DFT results

Formula	Space group	System	Functional	Cell volume per atom [Å³ per atom]	expt.
S2Se2SnTi	#156	-	PBE+D3(BJ)	22	-
CuO2Sr2Te	#123	-	MACE-MPA-0 (machine-learned potential)	20	-
siderite (FeCO3)	R-3c	-	GGA-PBEsol	9	volume = 9.77 Å³/atom (diffraction)
half-Heusler MgCuSb	F-43m	-	GGA-PBEsol	20	volume = 19.55 Å³/atom (diffraction)
SSeTiW	#156	-	r²SCAN	16	-
AlBiGaSb	#156	(4,4) superlattice	PET-OMat-S (machine-learned potential)	32	-
zincblende gallium monoarsenide	-	-	r²SCAN+rVV10	23	volume = 22.59 Å³/atom (diffraction)
CeLaS2Ta2	#99	-	DFT-LDA	23	-
Co2Ni4PdPt	#10	(1,1) superlattice	GGA-PBEsol	12	-
Ag2BiLi4Sb	#115	(1,1) superlattice	PET-OMat-S (machine-learned potential)	19	-
hcp iridium	#194	-	GGA-PBE	14	Ir (Fm-3m): volume = 14.15 Å³/atom (diffraction)
AuCu3-type Sn3Th	-	-	GGA-PBEsol	26	volume = 26.31 Å³/atom (diffraction)
ordered CoNiSi1.5Ge0.5	#6	-	MACE-MPA-0 (machine-learned potential)	12	-
ordered PdGe0.5Si0.5	#26	-	r²SCAN	15	-
ordered GaAl0.5In0.5NAs	#156	(1,1) superlattice	PET-OMat-S (machine-learned potential)	18	-
Cu3Ir4Ni	#3	-	GGA-PBE	13	-